Computed values

According to DFT (r2SCAN), a neutral As-on-Ag antisite defect (AsAg) in SrAgAs (space group No. 194) (24-site supercell) has a calculated maximum gap around the Fermi energy of 0.256 eV and a calculated energy gap between occupied and unoccupied states of 0.256 eV.
According to HSE06@PBE, the (11-20) face of ordered Mg₀.₅Zn₀.₅O (space group No. 156) (d_slab = 9.9 Å) has a calculated minimum direct energy gap of 3.755 eV. Experiment gives Mg0.5Zn0.5O (alloy, P63mc) a band gap of 4.5 eV (film).
At the PBE+D3 level, the (11-20) surface of AuInTe2 (space group R3m) (9.1 Å film) shows a calculated E_gap of 0.77 eV.
According to Stillinger-Weber (force field), Zn3CdS4 (space group P-43m) has an excess enthalpy over a mechanical mixture of F-43m ZnS and F-43m CdS of 9.970 meV atom⁻¹.
At the HSE03 level, As substituting for S (next to 1 Pt and 2 Sn) in a sheet of SnPt2S6 (1 in 18) (remark: doubtful) shows an IP of 6.25 eV.
According to DFT (PBEsol), the (11-20) face of ordered AlP₀.₅As₀.₅ (space group No. 160) (d_slab = 13.8 Å) has a specific surface energy of 0.89 J/m².
At the DFT (PBE) level, the (100) face of InAg₃ (space group No. 139) (d_slab = 6.3 Å) (remark: doubtful: the k-mesh, or the interpolation on it, may be too coarse) shows a DOS within ~0.2 eV of EF of 0.269 states/eV per atom.
According to DFT (LDA), the (001) face of lithium nitride hydride (space group No. 88) (d_slab = 12.3 Å) has a specific surface energy of 1.02 J/m².
At the DFT (PBEsol) level, the (11-20) face of Mn₂BiAs (space group No. 187) (d_slab = 7.6 Å) shows a magnetization M of 1.54 μB/atom.
According to DFT (PBE), the (001) face of ZrTi₂N₃ (space group No. 71) (d_slab = 9.3 Å) has a specific surface energy of 2.69 J/m².
According to rev-vdW-DF2, the (110) surface of diamond cubic Si (space group Fd-3m) (9.6 Å film, hydrogen-capped) has a calculated E_gap of 1.06 eV. As measured, bulk Si (crystalline, Fd-3m) has a band gap of 1.1 eV.
At the RPBE level, Pb3Cd3SeS2Te3 (space group Cm) shows an enthalpy of formation of -0.43 eV per atom.
At the DFT (r2SCAN) level, a C-for-N substitution (CN) (next to 3 Al and 3 Y) in ordered YSc₀.₅Al₀.₅N₂ (space group No. 166) (1/16 substitution) (remark: doubtful: it includes the strain energy of another functional's geometry) shows a substitution energy of 3.60 eV.
At the DFT (PBEsol) level, W₂CuAl₅ (space group No. 65) (at a (110) biaxial strain of +1.6%) shows a DOS within ~0.4 eV of EF of 0.174 states/eV per atom.
At the DFT (LDA) level, a neutral Si vacancy in willemite-II Si3N4 (space group I-43d) (28-atom cell) shows a net μ_spin per cell of 4 μB and a max. atomic spin moment ms of 0.601 μB.
According to DFT (PBE), Bi4Sb4Te3Se3 (space group Cm) has a mass density of 7.061 g/cc, a ⟨dNN⟩ of 2.971 Å, a unit-cell edge length a of 28.10 Å, a cell length b of 4.343 Å, a lattice parameter c of 7.520 Å and a lattice angle β of the conventional cell of 95.26 degrees.
At the RPBE level, the (110) surface of TiTaRu2 (space group P4/mmm) (8.7 Å film) shows a WF of 4.39 eV.
At the PET-MAD-S 1.6 (machine-learned potential) level, Mg₃SSeTe (space group No. 44) shows an enthalpy of formation of -1.38 eV per atom.
According to DFT (r2SCAN), ordered Ga₀.₅Al₀.₅As (space group No. 10) has a unit-cell edge length a of 6.959 Å, a cell length b of 4.020 Å and a lattice parameter c of 7.097 Å.
At the DFT (LDA) level, a neutral Y vacancy in YB6 (space group Pm-3m) (28-atom cell, Y-rich) (remark: doubtful: it includes the strain energy of another functional's geometry) shows an energy of formation of 3.47 eV.
At the DFT (LDA) level, a P-for-As substitution (PAs) in LiBeAs (space group No. 129) (1/8 substitution) (remark: doubtful: it includes the strain energy of another functional's geometry) shows a substitution energy of -0.21 eV.
At the PW91 level, BaSi₆ (space group No. 63) shows an enthalpy of formation of -0.13 eV per atom.
At the DFT (r2SCAN) level, an Al-for-Si substitution (AlSi) in ordered PdSi₀.₅Ge₀.₅ (space group No. 26) (1/8 substitution) (remark: doubtful: it includes the strain energy of another functional's geometry) shows a substitution energy of -0.80 eV.
At the PET-OMat-S (machine-learned potential) level, ordered NiGe₀.₅Si₀.₅ (space group No. 11) (remark: without LO-TO splitting) shows a highest optical phonon frequency at Γ of 375 cm-1.